When Bi4GeTe7 (P-3m1) is measured, the band gap is 0.21 eV (powder, temperature dependence of resistivity in the intrinsic region). We ran CAM-B3LYP on Bi₄GeTe₇ [P-3m1, #164] (at the r2SCAN+rVV10 geometry) and found that its computed direct gap Eg^dir is 2.99 eV.